Computed values

| Compound | Space group | Case | Functional | Remark | Cell volume per atom [Å³/atom] | experimental value |
|---|---|---|---|---|---|---|
| Ga0.5In0.5Se | R3m, no. 160 | configurationally random alloy | r²SCAN+rVV10 | - | 27.0 | - |
| Co1 Fe1 Y2 | R3m, no. 160 | - | r²SCAN+rVV10 | - | 22.4 | - |
| Fe1.5Cr0.5B | I4/mcm, no. 140 | configurationally random alloy | DFT-r2SCAN | The cell didn't keep the structure that is given, since the atoms of one kind of site moved 0.09 Å together, so its values are those of a distorted form | 9.2 | - |
| ZrTaN | P4/nmm | - | DFT-r2SCAN | - | 14.5 | - |
| Ca0.267Sc0.733Si | Cmcm, no. 63 | configurationally random alloy | DFT-r2SCAN | - | 19.4 | - |
| AgAlTe1.5S0.5 | I-42d | random alloy | r²SCAN+rVV10 | - | 27.6 | - |
| V0.25Ir0.75O2 | P42/mnm | random alloy | r²SCAN+U | - | 10.4 | - |
| ScPSe2S2 | P-1 | - | r²SCAN+rVV10 | - | 23.7 | - |
| hafnium pentatelluride | Cmcm, no. 63 | - | r²SCAN+rVV10 | - | 33.6 | volume = 32.95 Å³/atom (diffraction) |
| Ca4 Ge1 N4 | P21/c, no. 14 | - | DFT-r2SCAN | - | 15.4 | - |
| S4 Ta1 Zr1 | C2/m, no. 12 | - | r²SCAN+rVV10 | - | 21.0 | - |
| LuInSi2O7 | C2/m, no. 12 | configurationally random alloy | DFT-r2SCAN | - | 12.3 | - |
| Sr3P14 | P21/c | - | DFT-r2SCAN | - | 23.8 | - |
| Ca2 Hf3 O8 | C2/m, no. 12 | - | DFT-r2SCAN | - | 14.1 | - |
| B0.031Al0.969As | F-43m, no. 216 | configurationally random alloy | DFT-r2SCAN | - | 22.6 | - |
| Bi2 O7 Sr2 | Imma, no. 74 | - | DFT-r2SCAN | - | 15.2 | - |
| Ni0.5Mg0.5WO4 | P2/c | random alloy | r²SCAN+U | - | 10.8 | - |
| V5 W3 | Cmmm, no. 65 | - | DFT-r2SCAN | - | 14.2 | - |
| V3Ge0.25As0.75 | Pm-3n, no. 223 | configurationally random alloy | DFT-r2SCAN | - | 13.1 | - |
| WSe1.5Te0.5 | P63/mmc, no. 194 | configurationally random alloy | r²SCAN+rVV10 | - | 22.1 | - |
| C1 N2 Ta6 | P-31m, no. 162 | - | DFT-r2SCAN | - | 13.4 | - |
| Mo0.5Ge0.5O2 | P42/mnm | random alloy | r²SCAN+U | - | 10.4 | - |
| W0.641Mo0.359S2 | R3m, no. 160 | configurationally random alloy | r²SCAN+rVV10 | - | 18.1 | - |
| SrNb0.5V0.5O3 | Pm-3m, no. 221 | configurationally random alloy | r²SCAN+U | - | 12.5 | - |
| Cl6 Mn1 Pt1 | C2, no. 5 | - | r²SCAN+U+rVV10 | - | 23.9 | - |
| Br7 F1 Pu3 | Cm, no. 8 | - | r²SCAN+rVV10 | - | 34.3 | - |
| AuAlIn | Fm-3m, no. 225 | configurationally random alloy | DFT-r2SCAN | - | 20.7 | - |
| titanium tritelluride | Cmcm, no. 63 | - | r²SCAN+rVV10 | - | 27.6 | - |
| Ag1 Cu1 Sn1 Te3 | P21/m, no. 11 | - | r²SCAN+rVV10 | - | 26.0 | - |
| LaV0.25As0.75O4 | P21/c | random alloy | DFT-r2SCAN | - | 13.9 | - |
| Rh1.5Co0.5MnGe | Fm-3m, no. 225 | configurationally random alloy | DFT-r2SCAN | - | 13.3 | - |
| Hf1 I6 Pb1 | C2/m, no. 12 | - | r²SCAN+rVV10 | - | 41.3 | - |